First-principles data

formula & symmetry & case & theory & remark & result & expt. \\
\hline
Sn$_{2}$PtS$_{4}$Se$_{2}$ & No. 164 & point defect P$_{\mathrm{S}}$ (next to 3 Sn), 1 in every 16 substituted & vdW-DF-cx & doubtful: it includes the strain energy of another functional's geometry & substitution energy 1.6 eV & - \\
CaZnF$_{4}$ (001) & No. 88 & t$_{film}$ = 8.2 Å & HSE06@PBE & - & electron affinity 2.8 eV & - \\
MnPt2Ni9 & P2/m & Ag substituting for Pt, 1 in 4 & DFT-PBEsol & - & lattice constant a 5.064 Å; lattice constant b 3.570 Å; lattice constant c 8.008 Å; mean distance from the doped site to its 12 nearest neighbours 2.568 Å; change in volume per atom 0.452 % & - \\
rock-salt SnSe & Fm-3m & (110) surface, 8.4 Å film & CHGNet 0.3.0 (machine-learned potential) & - & surface energy 0.1 J/m2 & - \\
Pb$_{2}$SnTiO$_{6}$ & No. 160 & point defect In$_{\mathrm{Pb}}$ (site 2 of 2), 1 in every 6 substituted & DFT-r2SCAN & - & net spin moment of the cell 1 μB; largest spin moment on one atom 0.441 μB & - \\
TiNb$_{3}$Al$_{2}$C$_{2}$ & No. 156 & - & DFT-PBE & - & density of states within about 0.4 eV of the Fermi level 0.371 states/eV per atom & - \\
potassium tantalum oxide & No. 160 & - & DFT-PBE & - & mean electronic relative permittivity 5.394; long-wavelength refractive index (mean over directions) 2.322; birefringence (extraordinary less ordinary index) -0.011 & KTaO3 (Pm-3m): electronic permittivity 4.3 (single crystal, infrared reflectivity); KTaO3 (cubic perovskite, Pm-3m): refractive index 2.24 (at 633 nm, 298 K) \\
RbBSe$_{3}$ (001) & No. 14 & t$_{film}$ = 8.9 Å & DFT-r2SCAN & - & mean distance to the nearest neighbour 2.308 Å; distance between the film's outermost nuclei 10.21 Å; shortest distance between two atoms 1.891 Å & - \\
scheelite-type hafnium germanate (001) & - & t$_{film}$ = 7.9 Å & DFT-r2SCAN & - & ionization energy 7.9 eV & - \\
magnesium metavanadate (010) & No. 12 & t$_{film}$ = 3.5 Å & LAK & - & ionization energy 7.8 eV & - \\
CdZnSe2 & Pmc21 & (010) surface, 7.2 Å film & PET-OMat-S+D3(BJ) (machine-learned potential) & - & surface energy 0.4 J/m2 & - \\
TiGe$_{3}$O$_{8}$ & No. 71 & - & DFT-PBE & - & static dielectric constant 30 & - \\
LiAgF$_{2}$ (100) & No. 31 & t$_{film}$ = 9.4 Å & PET-MAD-S 1.6 (machine-learned potential) & - & surface energy 0.4 J/m2 & - \\
β-BaFe2S4 & I4/m & - & SCAN & - & largest spin moment on one atom 3.126 μB & - \\
Ti$_{2}$Ga (10-10) & No. 194 & t$_{film}$ = 11.6 Å & DFT-PBEsol & - & surface energy 2.3 J/m2 & - \\
Sn$_{2}$PbSeTe$_{2}$ & No. 156 & - & DFT-PBEsol & - & lattice constant a 4.396 Å; lattice constant c 10.82 Å; density 7.142 g/cm³; mean distance to the nearest neighbour 3.062 Å; shortest distance between two atoms 2.952 Å & - \\
SnSi$_{3}$C$_{4}$ & No. 156 & point defect As$_{\mathrm{C}}$ (site 1 of 4), ε$_{biaxial}$ = -1.5%, strain plane (0001) in the ordered-cell basis, doping level 1/16 & optB88-vdW & - & theoretical gap between filled and empty levels 0.000 eV & - \\
Al$_{8}$C$_{3}$Ge$_{3}$ & No. 8 & - & PET-MAD-S 1.6 (machine-learned potential) & - & highest zone-centre vibration of the computed cell 766.7 cm⁻¹ & - \\
Pt$_{2}$Sn$_{3}$ & No. 194 & point defect Sn$_{\mathrm{Pt}}^{0}$, 30-atom cell, Pt-rich growth conditions & DFT-PBE & doubtful: it includes the strain energy of another functional's geometry & formation energy 3.3 eV & - \\
Fe2CoNi & P4/mmm & - & BLYP & doubtful: it includes the strain energy of another functional's geometry & formation energy 0.0 eV/atom & - \\
WMoCuAl$_{5}$ & No. 123 & point defect Pd$_{\mathrm{Cu}}$, 1 in every 4 substituted & optB88-vdW & doubtful: it includes the strain energy of another functional's geometry & substitution energy 0.1 eV & - \\
c-boron monoarsenide (110) & - & t$_{film}$ = 10.2 Å & PBE+D3(BJ) & doubtful: it includes the strain energy of another functional's geometry & surface energy 1.8 J/m2 & - \\
TaNbVN3 & P-6 & S substituting for N, 11.1% S & r²SCAN+rVV10 & - & density of states within about 0.4 eV of the Fermi level 0.321 states/eV per atom & - \\
Al$_{2}$TaNbO$_{8}$ & No. 8 & - & MACE-MPA-0 (machine-learned potential) & - & bulk modulus 167 GPa & - \\